{"formula": "Mn5Si3-type Zr5Si3", "sg": "P63/mcm, #193", "xc": "the RPA on the rivals' mixture (on r2SCAN's orbitals)", "E_RPA(compound) − E_RPA(competing phases) [meV/atom]": 20}
{"formula": "rock-salt ZrC(100) slab", "xc": "r2SCAN+rVV10", "vacuum work function [eV]": 4.17, "lab value": "ZrC (Fm-3m): work function 3.94 eV (thermionic emission)"}
{"formula": "CaPbAl4O8", "sg": "Imm2", "xc": "HSE06", "calculated band-gap energy [eV]": 5.31}
{"formula": "In6CuRb", "sg": "P4/mmm, #123", "xc": "r²SCAN", "density ρ [g/cm3]": 6.44, "E_hull (compound itself excluded from the hull) [meV/atom]": 31, "E_coh per atom [eV per atom]": 2.53, "density of states at the Fermi level [per eV per atom]": 0.31}
{"formula": "Al4BaS7", "sg": "Pmn21, #31", "xc": "evGW0", "calculated band-gap energy [eV]": 5.24}
{"formula": "KMgSb", "sg": "P4/nmm", "xc": "HSE06", "calculated Eg^dir [eV]": 1.89}
{"formula": "ZnSc3O", "sg": "Pm-3m, #221", "xc": "r2SCAN+rVV10", "modulus of rigidity (G) [GPa]": 86, "elastic modulus (E) [GPa]": 204}
{"formula": "Mn2ErO5", "sg": "Pbam, #55", "xc": "r2SCAN+U", "atomic volume [Å^3/atom]": 10.8, "lab value": "volume 10.78 Å³/atom (diffraction)"}
{"formula": "Li2PtSb", "sg": "F-43m", "xc": "r2SCAN+rVV10", "formation energy [eV per atom]": -0.71}
{"formula": "ScMn2Al5", "sg": "I4/mmm", "xc": "r²SCAN", "crystal elongation from the Wulff construction": 1, "flatness of the Wulff construction": 1.04, "weighted surface energy γ̄ (Wulff shape) [J m-2]": 1.564, "energy of formation for a particle 5 nanometres in size [eV per atom]": -0.195}
{"formula": "AlDy2S", "sg": "Cmcm, #63", "xc": "r²SCAN", "formation energy [eV per atom]": -1.38}
{"formula": "Sn3Bi2Te6(0001) slab", "sg": "R-3m, #166", "xc": "r2SCAN+rVV10", "surface energy σ [J m-2]": 0.15}